Sb$_2$RuFeO$_6$ (C2/m, No. 12), at 20 GPa by HSE03 → computed E$_g$ 0.00 eV
GeSi$_2$O$_6$ (C222, No. 21) by r2SCAN meta-GGA → computed E$_g$ 5.26 eV
Zr$_2$Te$_3$ (R$\bar{3}$, No. 148), +1.5% uniaxial strain along [0001], other dimensions held by DFT (PBEsol) → computed E$_g$ 0.00 eV
hexagonal La$_2$O$_3$ (P$\bar{3}$m1, No. 164), -3% biaxial strain in the (0001) plane by r2SCANh+D4 → computed E$_g$ 5.04 eV; vs measured: unstrained La2O3 (P-3m1): band gap = 5.7 eV
BiIn$_3$O$_6$ (R3, No. 146), +1% biaxial strain in the (11-20) plane by RPBE → computed E$_g$ 1.88 eV
CuAuTe$_2$ (R$\bar{3}$m, No. 166), on the lattice of CuSbTe2 by DFT (PBEsol) → computed E$_g$ 0.00 eV
SiGe (Ama2) by GW (G0W0@PBEsol) → computed E$_g$ 0.85 eV; vs measured: Si0.5Ge0.5 (alloy, amorphous): optical gap = 1.45 eV (film, hydrogenated a-Si,Ge:H, about 50 at.% Ge, glow discharge, Tauc plot)
KLaSn$_2$O$_6$ (P4/mmm, No. 123), +1.5% biaxial strain in the (001) plane by PBE+D3(BJ) → computed E$_g$ 0.95 eV
CdZnS2 (P3m1), +1% biaxial strain in the (0001) plane by mBJ → computed E$_g$ 2.90 eV
ordered Ge$_{0.5}$Si$_{2.5}$N$_4$ (Pm, No. 6) by DFT-LDA → computed E$_g$ 3.83 eV
Cd$_2$HgZnS$_4$ (P3m1, No. 156), -2% uniaxial strain along [11-20] by HSE06@PBE → computed E$_g$ 1.57 eV
hexagonal Li$_3$P (P6$_3$/mmc, No. 194) by r2SCAN meta-GGA → computed E$_g$ 1.09 eV
BaSrZr2O6 (P4/mmm) by HSE06@PBE → computed E$_g$ 5.13 eV
Ta2O5 (Pmmn) by HSE06@PBE → computed E$_g$ 4.09 eV; vs measured: Ta2O5 (phase not stated): band gap = 4.0 eV (n-type)
PtNi$_3$Ge$_4$ (Pm, No. 6), +2.25% biaxial strain in the (100) plane by DFT (PBEsol) → computed E$_g$ 0.00 eV
tetradymite-type Sb$_2$SeTe$_2$, +2.25% uniaxial strain along [11-20] by B3LYP (remark: doubtful: the step to a band edge, which was taken from another method's bands, may not hold here) → computed E$_g$ 0.00 eV; vs measured: unstrained Sb2SeTe2 (R-3m): band gap = 0.34 eV (296 K, optical transmission)
Mg$_2$ZnO$_3$ (C2/m, No. 12) by DFT-LDA → computed E$_g$ 3.08 eV
Ti2NbTa2C5 (R3m), at 4.5 GPa by WC → computed E$_g$ 0.00 eV
In$_2$AlAs$_3$ (I$\bar{4}$m2, No. 119), -1.2% biaxial strain in the (110) plane by HSE06@PBE → computed E$_g$ 0.73 eV
Zr6FeTe2 (P-62m), +3% biaxial strain in the (0001) plane, other dimensions held by MS2 → computed E$_g$ 0.00 eV
BaCaLuAsO6 (F-43m) by HSE06@PBE → computed E$_g$ 4.84 eV
B1 AgBr, +0.5% biaxial strain in the (111) plane by HSE06 hybrid DFT → computed E$_g$ 2.01 eV; vs measured: unstrained AgBr (Fm-3m): band gap = 2.5 eV (powder, UV-vis diffuse reflectance)
ordered Hf$_{0.25}$Ti$_{0.75}$O$_2$ (P2/c, No. 13), P2/c order with 50% unlike pairs by GFN1-xTB (tight binding) → computed E$_g$ 1.78 eV
In$_3$Ga$_2$BN$_6$ (P3m1, No. 156) by HSE06@PBE → computed E$_g$ 1.10 eV
Mg3Zn3W2N8 (Pm), +3% biaxial strain in the (001) plane by vdW-DF-cx → computed E$_g$ 2.77 eV
Cr$_3$FeO$_6$ (R3, No. 146) by DFT (PBE) → computed E$_g$ 0.27 eV
ordered CdSe$_{0.75}$Te$_{0.25}$ (P3m1, No. 156), +3% uniaxial strain along [0001], other dimensions held by DFT (PBEsol) → computed E$_g$ 0.00 eV
rutile GeO$_2$ (P4$_2$/mnm, No. 136) by DFT (PBE) (remark: doubtful) → computed E$_g$ 1.37 eV; vs measured: band gap = 4.68 eV (rutile)
In5GaP6 (Pm) by mBJ → computed E$_g$ 1.45 eV
MnAu2 (I4/mmm), -3% biaxial strain in the (001) plane by DFT (PBEsol) → computed E$_g$ 0.00 eV
Fe2TeO6 (P42/mnm), spins alternating (100) planes by DFT (PBEsol) → computed E$_g$ 0.00 eV
YScGe (I4/mmm, No. 139) by DFT (PBE) → computed E$_g$ 0.00 eV